Simulation summary

MACE-MPA-0+D3(BJ) (machine-learned potential) predicts that InAl5Sb6 [P3m1] has a volume per atom of 29.8 Å³/atom.
GGA-PBE predicts that cubic aluminum arsenide has a volume per atom of 23.6 Å³/atom. In the lab, it shows a volume of 22.67 Å³/atom (diffraction).
SevenNet-l3i5 (machine-learned potential) gives Sr6SnGeO2 [Pmma] (ordered, space group Pmma, 67% unlike pairs) a volume per atom of 27.1 Å³/atom.
GGA-PBEsol predicts that HfSi4CGe4 [R3m] (under 5 GPa) has a volume per atom of 17.5 Å³/atom.
rev-vdW-DF2 predicts that Nb4Pb4C5Ge3 [P3m1] has a volume per atom of 19.8 Å³/atom.
rVV10 gives WTiS2Te2 [P-6m2] a volume per atom of 22.5 Å³/atom.
PET-OMAD-S (machine-learned potential) gives TaNb3N4 [Pmm2] (at 1.5 GPa) a volume per atom of 10.6 Å³/atom.
rigid-ion Morse (force field) gives rutile-type ZrO2 [P42/mnm] a volume per atom of 12.8 Å³/atom. Measurements on ZrO2 (P21/c) find a volume of 11.72 Å³/atom (diffraction).
GFN1-xTB (tight binding) predicts that SnGe [F222] has a volume per atom of 20.4 Å³/atom.
GGA-PBEsol predicts that MgZr2P3Cl [P4/mmm] has a volume per atom of 20.0 Å³/atom.
PET-OMat-S (machine-learned potential) predicts that Mg4CePtAg2 [R-3m] (-1% [11-20] uniaxial strain) has a volume per atom of 22.4 Å³/atom.
GGA-PBE gives tantalum (Ta) [Im-3m] a volume per atom of 18.3 Å³/atom. Measurements on it find a volume of 18.06 Å³/atom (diffraction).